First-principles data

According to DFT-PBE, orthorhombic In₂GaSbAs₂ in Imm2 has a G_VRH of 26.56 GPa and a Hill-averaged Young's modulus of 67.11 GPa. According to DFT-r2SCAN, rhombohedral Hf₄TiC₂N₃ in R3m has a formation energy from the elements of -1.61 eV atom⁻¹. According to DFT (LDA), hexagonal Os (osmium) in P6₃/mmc (uniaxial strain ∥ [112̄0]: -1%) has an electronic density of states near the Fermi level (within about 0.2 eV) of 0.566 states/eV per atom, a ⟨v_F⟩ of 8.125 10⁵ m/s, an E_strain of 3.216 meV/atom and a uniaxial stress σ (positive in tension) of -7.235 GPa. According to DFT-PBE, orthorhombic ZrTiO₄ (zirconium titanate) in Pmmn (remark: doubtful) has an orientationally averaged effective hole mass (harmonic average) of 1.206 m0. According to PET-MAD-S 1.6 (machine-learned potential), RbWN2F in P4/mmm has a K_0 of 151 GPa. According to DFT (LDA), GeSi3O8 in Immm (-4.5% uniaxial strain along [010], other dimensions held) has a computed bandgap energy of 3.88 eV. According to HSE06@PBE, monoclinic Ta₃SbO₁₀ in Pm (uniaxial strain ∥ [100]: +1.6%) has a computed bandgap energy of 3.55 eV. According to PBE+D3, rhombohedral K₄Cl₃Br in R3̄m (+2% (0001) biaxial strain) has a conduction-band effective mass of 0.44 m0. According to LAK, hexagonal Pd₆Ge₂Si in P6̄2m (+3.6% (0001) biaxial strain) has a computed bandgap energy of 0.00 eV. At the rev-vdW-DF2 level, double perovskite BYNO (-1% (111) biaxial strain) (remark: doubtful: the result may have an error that comes from the set-up or the analysis) shows an orientationally averaged effective hole mass (harmonic average) of 1.346 m0. At the DFT-PBE level, 21R-SiC in R3m shows a formation energy from the elements of -0.27 eV atom⁻¹. Experiment gives SiC (F-43m) a formation enthalpy of -73.1 kJ/mol (give or take 0.033, at 298 K). According to SevenNet-0 (machine-learned potential), tetragonal NbAs (niobium arsenide) in I4₁md (lattice parameters set to NbP values) (remark: without LO-TO splitting) has a top zone-centre optical mode of 282 cm⁻¹. In experiments on unstrained NbAs (body-centred tetragonal, non-centrosymmetric (C4v), I41md), the highest zone-centre phonon is 275 cm⁻¹ (single crystal, 300 K, Raman spectroscopy). According to DFT-r2SCAN, trigonal AgCuCl₂ in P3m1 (+3.6% (0001) biaxial strain) has a conduction-band effective mass of 0.28 m0. At the DFT-PBEsol level, ZrSiC2 in P3m1 (remark: without LO-TO splitting) shows a top zone-centre optical mode of 823 cm⁻¹. According to DFT-r2SCAN, manganese(II) titanate-II (remark: not the ground state) has a maximum local spin moment of 4.448 μ_B. In experiments on it, the ordered moment is 3.9 μB (for Mn, 2 K, neutron diffraction). At the revPBE level, tetragonal LaInBi in I4₁md shows an average volume per atom of 34.5 A^3/atom.